Task: estimate the revTPSS result for LaOBr (P4/nmm).
Answer: average volume per atom 21.3 Å³ per atom
As measured, LaOBr (P4/nmm) has a volume of 21.31 Å³/atom (diffraction).

Task: estimate the PBE+D3 result for Cr2GaC (P6_3/mmc).
Answer: bulk modulus K 186 GPa
When it is measured, the bulk modulus is 188 GPa (MAX phase).

Q: What does revPBE+D3 give for cubic perovskite BaTiO3?
A: The isotropic modulus of rigidity is 112 GPa, the polycrystalline elastic modulus E is 275 GPa, the Poisson's ratio (polycrystalline average) is 0.225, the second-order elastic constant C11 is 297 GPa, the second-order elastic constant C12 is 101 GPa and the second-order elastic constant C13 is 101 GPa.
Measurements on BaTiO3 (Pm-3m) find a Young's modulus of 120 GPa (cubic, ceramic, above Tc), a C11 of 214 GPa (cubic) and a C12 of 140 GPa (cubic). Measurements on BaTiO3 (P4mm) find a Poisson's ratio of 0.3 (ceramic, approximate value). Measurements on BaTiO3 (tetragonal, P4mm) find a shear modulus of 67 GPa (polycrystal, 293 K, isotropic average from single-crystal data).

Task: estimate the SCAN result for CeAl2 (Fd-3m).
Answer: formation energy -0.51 eV per atom
When it is measured, the formation enthalpy is -150 kJ/mol, or -0.518 eV per atom (give or take 0.021, at 300 K, by direct isoperibol calorimetry).

Task: estimate the MS2 result for half-Heusler TiCoSb.
Answer: formation energy -0.61 eV per atom

Q: What does rev-vdW-DF2 give for Ti3GeC2 (P63/mmc)?
A: The average volume per atom is 12.2 Å³ per atom.

Q: What does r2SCAN+D3 give for NaTl-type LiAl?
A: The average volume per atom is 15.5 Å³ per atom.

Task: estimate the r2SCAN+rVV10 result for Cr3Si-type Mo3Si.
Answer: average volume per atom 14.5 Å³ per atom
Experiment gives it a volume of 14.58 Å³/atom (diffraction).

Q: What does r2SCAN+rVV10 give for phenacite (Be2SiO4)?
A: The formation energy is -3.06 eV per atom.
In experiments on Be2SiO4 (R-3), the formation enthalpy is -2145.6 kJ/mol (phenakite, 298.15 K).

Q: What does revPBE give for B1 RbF?
A: The length of lattice vector a is 5.891 Å.
Measurements on it find a = 5.651 Å (rock-salt).

Task: estimate the vdW-DF-cx result for Sr2SnSe5 (P2_12_12).
Answer: formation energy -1.23 eV per atom

Task: estimate the RPBE result for YNiSi3 (Cmmm).
Answer: average volume per atom 16.8 Å³ per atom
In experiments on YNiSi3 (Amm2), the volume is 16.59 Å³/atom (diffraction).